Q: What does PBEsol give for La2VAlO6 in P4/mmm?
A: The formation energy is -3.22 eV/atom.

Q: What does PET-OMat-S+D3(BJ) (machine-learned potential) give for HgZn3S3Se in P3m1?
A: The shear modulus (Hill average) is 26.60 GPa, the Young's modulus (Hill average) is 70.31 GPa, the elastic constant C11 is 98.82 GPa, the elastic constant C12 is 49.79 GPa, the elastic constant C13 is 42.43 GPa and the elastic constant C33 is 126.5 GPa.

Task: estimate the WC result for TaNbP2 in Cm.
Answer: formation energy -1.06 eV/atom

Task: estimate the mBJ result for tetragonal Ge3Ru2 (+0.75% biaxial strain in the (001) plane) (remark: doubtful: the gap is so narrow that the bands may be inverted).
Answer: electron effective mass 1.94 m_e

Task: estimate the SevenNet-l3i5 (machine-learned potential) result for C4Ta2TiV5 in P3m1, trigonal.
Answer: shear modulus (Hill average) 77.27 GPa, Young's modulus (Hill average) 205.4 GPa, elastic constant C11 315.8 GPa, elastic constant C12 132.0 GPa, elastic constant C13 145.4 GPa and elastic constant C33 325.8 GPa

Q: What does HSE06@PBE give for a sheet of TlGaS2 (thallium gallium disulfide)?
A: The calculated band gap is 2.08 eV.

Task: estimate the MEAM (force field) result for hcp yttrium (+2.4% biaxial strain in the (0001) plane, other dimensions held).
Answer: lowest optical phonon at the zone centre (negative if imaginary) 96.84 cm⁻¹

Task: estimate the r2SCAN result for CsF6GeRb in P3m1, trigonal (remark: doubtful: it includes the strain energy of another functional's geometry).
Answer: formation energy -2.98 eV/atom

Task: estimate the PBEsol result for ScInN2 in C2/m (+2% biaxial strain in the (001) plane, other dimensions held).
Answer: mean distance to the nearest neighbour 2.275 Å, shortest distance from In to its first shell of neighbours 2.320 Å and longest distance from In to its first shell of neighbours 2.374 Å

Q: What does HSE03 give for AlCu2InO4 in P-3m1, trigonal (+1.2% uniaxial strain along [1-100])?
A: The calculated band gap is 1.72 eV.

Q: What does PBEsol give for CeLaSb2Te2 in P4mm, tetragonal (-1% uniaxial strain along [100])?
A: The calculated band gap is 0.00 eV.

Task: estimate the rSCAN result for AlCuSe4Si in I-4, tetragonal (remark: doubtful).
Answer: hole mass (harmonic mean over directions) 0.693 m_e

Q: What does SevenNet-l3i5 (machine-learned potential) give for Co5Ge3NiSi3 in Imm2, orthorhombic (remark: doubtful: it relaxed to a cell whose proportions differ from the given one's by over 8%; without LO-TO splitting)?
A: The highest zone-center phonon is 318 cm-1.

Task: estimate the HSE06 result for TiO2 in P3221.
Answer: calculated smallest direct gap 5.080 eV
In experiments on TiO2 (anatase, I41/amd), the smallest direct gap is 3.98 eV (experiment quoted from earlier work).

Task: estimate the PET-OMAD-S (machine-learned potential) result for ordered Al0.5In0.5N in R3m, rhombohedral (+2% biaxial strain in the (0001) plane).
Answer: energy relative to the unstrained cell 9.776 meV/atom and mean in-plane stress, positive in tension 5.875 GPa

Task: estimate the PET-OMAD-S (machine-learned potential) result for ordered Sc0.75Ga0.25N in P6_3mc, hexagonal.
Answer: volume 12.6 Å³/atom

Q: What does PBE give for BCoFe in Pbcm, orthorhombic (+0.75% uniaxial strain along [001])?
A: The longest distance from B to its first shell of neighbours is 2.179 Å and the mean transverse strain is -0.222 %.

Task: estimate the SevenNet-l3i5 (machine-learned potential) result for fcc silver.
Answer: bulk modulus 93 GPa
Measurements on Ag (Fm-3m) find a bulk modulus of 105 GPa (adiabatic).

Q: What does r2SCAN+rVV10 give for AlB3N4 in R3m (at 1 GPa)?
A: The calculated smallest direct gap is 0.776 eV.

Task: estimate the PBEsol result for a sheet of MoS6TaW (+1.2% biaxial strain in its plane).
Answer: density of states within about 0.2 eV of the Fermi level 0.293 states/eV per atom, energy relative to the unstrained cell 4.515 meV/atom and mean in-plane stress, positive in tension 1.953 N/m

Task: estimate the GW (G0W0 from LDA) result for zinc-blende BeS in F-43m (-2% uniaxial strain along [001]).
Answer: calculated band gap 4.36 eV
In the lab, unstrained BeS (F-43m) shows a band gap of 5.5 eV.

Task: estimate the PBEsol result for Au2HgSe4Sn in I-42m, tetragonal.
Answer: density 7.843 g/cm³, mean distance to the nearest neighbour 2.585 Å, lattice constant a 6.058 Å, lattice constant c 11.87 Å and mean distance from the Au site to its 4 nearest neighbours 2.562 Å

Q: What does PBE give for Au2Cl3Cs in Cmcm, orthorhombic?
A: The electron effective mass is 0.70 m_e.

Task: estimate the PBE result for InGa2PAs2 in I-4m2 (remark: doubtful: it includes the strain energy of another functional's geometry).
Answer: formation energy -0.29 eV/atom